Calculated properties

Crystal	Space group	Case	Theory	Remark	Result	experiment
V5Ir	Cmmm	(100) surface, 8.5 Å film	SG4	doubtful: it includes the strain energy of another functional's geometry	surface energy per unit area 3.06 J m⁻²	-
TaPd9InGa	I4/mmm	-	BEEF-vdW	-	N(E) within ~0.4 eV of EF 0.412 states/eV per atom	-
CdSiO3	R-3	-	DFT-HSE06	-	unit-cell edge length a 4.878 Å; unit-cell parameter c 15.10 Å; density 6.036 g/cm3; nearest-neighbor distance averaged over all atoms 1.865 Å; Si–neighbour distance averaged over the 6 closest atoms 1.802 Å	CdSiO3 (P21/c): density = 5100 kg/m³
ScPd5Te	P4/mmm	neutral C interstitial, 28 atoms/cell	optB88-vdW	-	N(E) within ~0.4 eV of EF 0.456 states/eV per atom	-
MgYTl	P-62m	(10-10) face, 12.9 Å slab	DFT-PBEsol	-	N(E) within ~0.2 eV of EF 0.633 states/eV per atom	-
ordered Si0.5Ge0.5	Pmm2	-	DFT (LDA)	-	calculated largest Eg near the Fermi energy 0.389 eV; calculated highest occupied to lowest unoccupied eigenvalue gap 0.389 eV	Si0.5Ge0.5 (alloy, amorphous): optical gap = 1.45 eV (film, hydrogenated a-Si,Ge:H, about 50 at.% Ge, glow discharge, Tauc plot)
MgFe4Sn6	I-42m	-	SevenNet-0 (machine-learned potential)	-	volume 18.9 A^3/atom	-
Mn3Fe2Co2	R3m	(11-20) face, 4.8 Å slab	DFT-HSE06	doubtful	WF 3.91 eV	-
Zr3Ti2Ag	P4/mmm	(110) surface, 6.5 Å film	PET-OMat-S (machine-learned potential)	-	surface energy per unit area 1.41 J m⁻²	-
In3AlN4	Pmn21	neutral N vacancy (site 1 of 4), 32-atom cell, from the pure elements	r²SCAN+D3(BJ)-ATM	-	E_form 1.88 eV	-
Ga2TeSe4	C2/m	-	r²SCAN+D4	-	directional harmonic mean hole mass ⟨1/mh*⟩⁻¹ 0.521 mₑ	-
CeRh2B2C	I4/mmm	(100) face, 7.6 Å slab	DFT-PBEsol	-	calculated electronic band gap 0.00 eV	bulk CeRh2B2C (I4/mmm): band gap = 0 eV (a metal, no gap)
WRu2Ni	P4/mmm	neutral Ni monovacancy, 32-site supercell, all Δμ = 0 relative to the elemental phases	DFT-PBEsol	-	E_form 3.22 eV	-
Zr2AlC	Cmcm	-	SevenNet-0 (machine-learned potential)	-	volume 17.6 A^3/atom	-
γ-MnSe	-	(10-10) face, 10.8 Å slab	DFT-PBEsol	not the ground state	largest local spin magnetic moment μ_spin 4.222 μB	-
Zr2NiP2	P63/mmc	(11-20) face, 3.7 Å slab	DFT-HSE06	-	calculated electronic band gap 0.00 eV	-